Crystal	Symmetry	Case	Theory	Volume [Å³ per atom]	measured
SrAl3Si	I4mm, tetragonal	-	PET-MAD-S 1.6 (machine-learned potential)	21.0	-
ordered Cd0.25Zn0.75S	Pmm2, orthorhombic	-	PBEsol	20.5	-
ordered Al0.25In0.25Ga0.5Sb0.75As0.25	Cm, monoclinic	-	PBEsol	28.5	-
ordered Cd0.25Hg0.75Te	R3m, rhombohedral	-	HSE06	35.3	-
Y3PdAl5	P-62m, hexagonal	-	LDA	19.6	-
Mn3FeNi2	P4/mmm, tetragonal	-	r²SCAN	12.7	-
Mg5PdSn	P4/mmm, tetragonal	-	PET-MAD-S 1.6 (machine-learned potential)	21.1	-
SrO3	Aea2, orthorhombic	-	optPBE-vdW	14.8	-
Mg3InGe8	R-3m, rhombohedral	-	MACE-MPA-0 (machine-learned potential)	21.9	-
ZrTiSi	P4/nmm, tetragonal	-	PET-OMAD-S (machine-learned potential)	17.2	-
VGe	P213	-	LAK	14.6	-
LaRu2SiAs	I4mm, tetragonal	-	HSE06	17.9	-
ZrPtPdZn	F-43m, cubic	-	LDA	15.6	-
Sr4S2BrCl3	Cm	-	r²SCAN	31.0	-
RhIrCu4	P4/mmm, tetragonal	-	HSE06	12.7	-
ordered In0.25Ga0.25Al0.5N	I-42m, tetragonal	-1.2% biaxial strain in the (001) plane	PET-OMat-S (machine-learned potential)	12.0	-
C3BrN	P2_1/m, monoclinic	at 2 GPa	HSE06+D3	17.1	-
ordered PbS0.25Se0.5Te0.25	R3m, rhombohedral	at 2 GPa	PBEsol	27.9	-
AlPd2Cu	Fm-3m, cubic	-	LDA	13.0	-
Sn6Se2Te3S	C2, monoclinic	-	SevenNet-l3i5 (machine-learned potential)	30.1	-
CaZn2WAs4	I-42m, tetragonal	-	HSE06	25.7	-
BaSnS3	C2/m, monoclinic	-	rev-vdW-DF2	26.6	-
SrBiO3	R-3, rhombohedral	-	HSE06	15.6	SrBiO3 (P21/c): volume = 15.38 Å³/atom (diffraction)
AlIn3GeO8	Cm, monoclinic	-	PBEsol	12.2	-
Cu2GeSeTe2	Cmc21	-	PBEsol	24.5	-
Cs2ZrBr5Cl	Cm	-	PBEsol	34.0	-
ordered ScTe0.5S0.5	P6_3/mmc, hexagonal	-	PBEsol	20.2	-
YCuMo2O8	P-1, triclinic	-	r²SCAN	12.7	YCuMo2O8 (Pbca): volume = 14.91 Å³/atom (diffraction)
MgCdS2	R3m	-0.5% uniaxial strain along [0001]	WC	24.0	-
ordered Sr0.5Ca0.5HfN2	P4mm, tetragonal	+1.6% biaxial strain in the (001) plane	PET-OMAD-S (machine-learned potential)	16.2	-
LaZrB4	P6/mmm	-	mBEEF	11.7	-
A15 Cr3Pt	Pm-3n, cubic	-	MS0	12.2	volume = 13.03 Å³/atom (diffraction)